Calculated properties

When Ba2SrPbO [P4/mmm, no. 123] (+3.6% (001) biaxial strain) is calculated with DFT (PBEsol), the volume per atom is 32.2 Å³/atom.
When In2SbBr [Cm, no. 8] is calculated with r²SCAN+D3(BJ), the volume per atom is 33.9 Å³/atom.
When unstrained Ca2Nb2O7 (Fd-3m) is measured, the volume is 12.56 Å³/atom (diffraction). When cubic pyrochlore calcium pyroniobate (-0.5% (110) biaxial strain) is calculated with DFT (PBEsol), the volume per atom is 12.7 Å³/atom.
When ordered NiGe0.25Si0.75 [R3, no. 146] (-0.5% (0001) biaxial strain) is calculated with DFT (PBE), the volume per atom is 11.9 Å³/atom.
When Mg2TiSiO6 [R3, no. 146] (uniaxial strain ε = -3.6% along [0001]) is calculated with MACE-MPA-0 (machine-learned potential), the volume per atom is 9.6 Å³/atom.
When RhCo7 [C2/m, no. 12] is calculated with PET-OMat-S (machine-learned potential), the volume per atom is 11.4 Å³/atom.
Measurements on SrRuO3 (Pnma) find a volume of 12.08 Å³/atom (diffraction). When monostrontium ruthenate (SrRuO3) [P4/mbm, no. 127] is calculated with DFT (PBEsol), the volume per atom is 11.9 Å³/atom.
Measurements on LiCl (Fm-3m) find a volume of 17.00 Å³/atom (diffraction). When rock-salt lithium chloride is calculated with PET-OMAD-S (machine-learned potential), the volume per atom is 16.2 Å³/atom.